Simulation summary

Experiment gives GaAlO3 (alloy, R-3c) a band gap of 6.45 eV (film, XPS energy-loss onset). A (0001) slab of gallium aluminum oxide GaAlO3 in R-3, no. 148 (8.9 Å thick film) was studied in HSE06@PBE, where its theoretical band gap equals 5.24 eV.

Measurements on ZnGeP2 (I-42d) find a band gap of 2.05 eV (experimental pseudodirect gap quoted from Landolt-Börnstein). Within GLLB-SC, chalcopyrite ZnGeP2 is found to have a theoretical band gap of 1.89 eV.

Within DFT-LDA, a (311) slab of LiCd intermetallic in Fd-3m, no. 227 (7.8 Å thick film) is found to have a theoretical band gap of 0.00 eV.

Within PBE+D3(BJ), a (11-20) slab of alpha-LiAlO2 in R-3m, no. 166 (5.7 Å thick film) is found to have a theoretical band gap of 3.52 eV.

A (010) slab of Ge2STe in Cm, no. 8 (8.1 Å thick film) was studied in HSE06@PBE, where its theoretical band gap equals 1.47 eV.

A (11-20) slab of Cd2SSe in R3m, no. 160 (8.4 Å thick film) was studied in HSE06@PBE, where its theoretical band gap equals 2.37 eV.

In experiments on HInO2 (Pmn21), the optical gap is 3.7 eV (at an unstated temperature, by diffuse reflectance, on a powder). A (100) slab of HInO2 in Pmn21, no. 31 (8.2 Å thick film) was studied in revPBE, where its theoretical band gap equals 1.64 eV.

The (110) surface of L10 NiFe in P4/mmm (5.2 Å film) was studied in WC, where its theoretical band gap equals 0.00 eV.